DFT results

When ZrTiO4 (alloy, Pbcn) is measured, the band gap is 3.65 eV (diffuse reflectance at room temperature). We ran hybrid DFT (HSE06) on ZrTiO4 (Pmn21) and found that its theoretical band gap E$_{g}$ is 4.99 eV.

When the (110) surface of NbTaMo2 (Fm-3m) (9.0 Å film) is calculated with DFT (PBEsol), the theoretical band gap E$_{g}$ is 0.00 eV.

When a sheet of MoSTe (Cm, #8) (1L) is calculated with HSE06@PBE, the theoretical band gap E$_{g}$ is 1.84 eV.

We ran hybrid DFT (HSE06) on GeSb$_{2}$Se$_{4}$ (R3m, #160) (remark: doubtful: the step to a band edge, which was taken from another method's bands, may not hold here) and found that its theoretical band gap E$_{g}$ is 0.34 eV.